| crystal | symmetry | system | functional | remark | maximum local spin moment [Bohr magnetons] | experimental value |
|---|---|---|---|---|---|---|
| EuFCl | #129 | - | WC | - | 6.809 | - |
| AmOBr | #129 | - | r2SCAN | - | 6.019 | - |
| GdInO3 | P3m1 | 1 + 1 superlattice | TASK | - | 6.739 | - |
| wolframite-type MnMoO₄ | #13 | - | r2SCAN | - | 4.391 | - |
| CaMnO₂ | #59 | superlattice with a 4 + 4 repeat | HSE06 | not the ground state | 4.583 | - |
| DyAsO₄ | #141 | - | PBEsol+U | - | 4.926 | - |
| K₂RuI₆ | #225 | - | WC | - | 1.112 | - |
| CoF₂ | #136 | - | v2-sregTM | - | 2.753 | ordered moment = 2.57 μB (rutile, powder, for Co, neutron diffraction) |
| NaCuMnTe₂ | #156 | - | PBEsol0 | - | 4.464 | - |
| Cs₂MoBr₆ | #164 | - | HSE06 | - | 1.747 | - |
| A-Ce₂O₃ | - | - | PBEsol | - | 0.888 | - |
| Gd2VAsO8 | I-4m2 | 1 + 1 superlattice | PBEsol+U | - | 6.849 | - |